Calculated properties

| formula | symmetry | functional | result | experimental value |
|---|---|---|---|---|
| siliceous ferrierite (silica) | Immm | DFT (r2SCAN) | calculated min. direct gap 6.44 eV | SiO2 (P42/mnm): optical gap 8.75 eV (single crystal, 290 K, optical absorption threshold) |
| La₂YMgO₅Cl | Pcca | hybrid DFT (HSE06) | calculated min. direct gap 4.93 eV | - |
| K₃Al₂SbTe₃ | C2 | HSE06+D3 | calculated min. direct gap 2.30 eV; calculated band gap with SOC 2.20 eV; density ρ 3.75 g cm⁻³; E_hull (compound itself excluded from the hull) 56 meV atom⁻¹ | - |
| Na₅InO₄ | Pmmn | hybrid DFT (HSE06) | calculated min. direct gap 3.33 eV; calculated band gap with SOC 3.32 eV | - |
| NaAlSe₂ | I4/mcm | hybrid DFT (HSE06) | calculated min. direct gap 3.60 eV; calculated band gap with SOC 3.29 eV | - |
| lithium iron(III) oxide | Pnma | hybrid DFT (HSE06) | calculated min. direct gap 2.95 eV; density ρ 4.46 g cm⁻³; E_hull (compound itself excluded from the hull) 35 meV atom⁻¹ | LiFeO2 (cubic, Fm-3m): density 4.368 g/cm³ (single crystal) |
| GdBi₃O₆ | C2/c | hybrid DFT (HSE06) | calculated min. direct gap 3.85 eV | - |
| K₂TiN₂ | Ibam | DFT (r2SCAN) | calculated min. direct gap 2.04 eV | - |
| rock-salt calcium sulfide | Fm3̄m | hybrid DFT (HSE06) | calculated min. direct gap 4.30 eV | smallest direct gap 5.34 eV (NaCl type, single crystal, 2 K, direct gap at X point) |
| germanium tetrafluoride | Cmce | hybrid DFT (HSE06) | calculated min. direct gap 7.06 eV; calculated band gap with SOC 7.06 eV | - |
| Ba₃Sr₂(O₂)₄F₂ | C2/m | hybrid DFT (HSE06) | calculated min. direct gap 4.09 eV; calculated band gap with SOC 4.08 eV | - |
| CdAl₂SiSb₄ | I4̄2m | r2SCAN+rVV10 | calculated min. direct gap 1.38 eV | - |